crystal; symmetry; system; lab value; theory; result
LuScN2; R-3m; -; -; r2SCAN; formation energy -2.10 eV per atom
Ba2SnO4; P4/mmm; -; -; r2SCAN; "shear modulus 63 GPa; Young's modulus 159 GPa"
AgZnGaSe3; I-42d, #122; -; -; r2SCAN+rVV10; formation energy -0.60 eV per atom
Ba2MgO3; C2/c; -; -; r2SCAN; volume 17.7 Å³ per atom
WMo7F48; Im-3m; (111) surface; -; r2SCAN+rVV10; surface energy 0.03 J/m²
perovskite YGaO3; -; -; -; HSE06; volume 10.9 Å³ per atom
MnNi7As2 (103) surface; I4/mmm, #139; -; -; r2SCAN; surface energy 1.44 J/m²
UAuGa5; P4/mmm, #123; -; -; r2SCAN; "largest atomic moment 2.12 μB; magnetisation 0.20 T; size of the spin polarisation at Fermi level 11 %; lead of parallel spins over the best other order 10 meV per magnetic atom"
Sr3SbBO3; P63/mmc, #194; -; -; r2SCAN; formation energy -2.59 eV per atom
ferrous oxide; C2/c, #15; -; -; r2SCAN+U (on a learned potential's structures, which DFT didn't relax again where its forces were small, with any size correction from that potential's own relaxations); migration barrier for interstitial H along the easiest path 0.397 eV
Cs3CdTe3; C2/m, #12; -; -; DD-RSH-CAM with spin-orbit coupling; calculated excess of the least direct gap over the band gap by DD-RSH-CAM 0.01 eV
Ag3BiTe4; P-1, #2; neutral Ag vacancy; -; r2SCAN+rVV10; change of the net moment by a vacancy 0.00 μB
Ba3Sr4O7; R-3m, #166; -; -; r2SCAN+rVV10; "density 5.56 g/cm³; energy above competing phases 22 meV/atom; cohesive energy 5.37 eV/atom"
Sc7Pt2S2 (20-1) surface; C2/m, #12; -; -; r2SCAN; surface energy 0.92 J/m²
Sr2PtTiO6; I4/m; (100) surface; -; r2SCAN; surface energy 1.40 J/m²
Hf2TcOs; Fm-3m, #225; -; -; r2SCAN; "density 15.69 g/cm³; energy above competing phases -13 meV/atom; cohesive energy 7.45 eV/atom; states at Fermi level 0.71 per eV per atom"
barium indium tantalate; Fm-3m, #225; -; -; r2SCAN+rVV10; formation energy -3.06 eV per atom
PbZn31O16Se16; C2, #5; -; -; r2SCANh; "calculated band gap with spin-orbit coupling 1.48 eV; density 5.86 g/cm³; energy above competing phases 124 meV/atom"
FePd2Pt2; I4/mmm; -; -; r2SCAN; "density 14.98 g/cm³; energy above competing phases 8 meV/atom; cohesive energy 5.05 eV/atom; states at Fermi level 0.81 per eV per atom"
ScGa3N4; Cm, #8; Cu interstitial; -; r2SCAN, against HSE06's band edges; defect's deepest level, from the nearer band edge 0.67 eV
triclinic nickel metavanadate; -; -; volume 10.88 Å³/atom (diffraction); r2SCAN+U; volume 10.9 Å³ per atom
Bi2SnSe4; R-3m, #166; ion: Sn, by: vacancy, directions: 1; -; HSE06 (on a learned potential's structures, which DFT didn't relax again where its forces were small, with any size correction from that potential's own relaxations, and in optB86b-vdW's lattice); migration barrier for Sn by vacancies along the easiest path, by HSE06 1.45 eV
Ni4HgSb12; Im-3; -; -; r2SCAN+rVV10, harmonic; "lowest optical phonon at Γ (negative if imaginary) by r2SCAN 48 cm⁻¹; highest phonon at Γ without the LO shift by r2SCAN 218 cm⁻¹; lowest phonon among the waves that double the cell (negative if imaginary) by r2SCAN 38 cm⁻¹; most imaginary phonon (negative, or 0 if there is none) by r2SCAN 0 cm⁻¹; top of the phonon spectrum by r2SCAN 220 cm⁻¹; mean phonon frequency by r2SCAN 129 cm⁻¹"
LaCu4Si2 (150) surface; Cmmm, #65; -; -; r2SCAN; surface energy 1.31 J/m²